Computed values

* CuAu-ordered AgInS₂: HSEsol theoretical smallest direct gap 1.239 eV [observed: AgInS2 (I-42d): band gap = 1.87 eV (300 K)]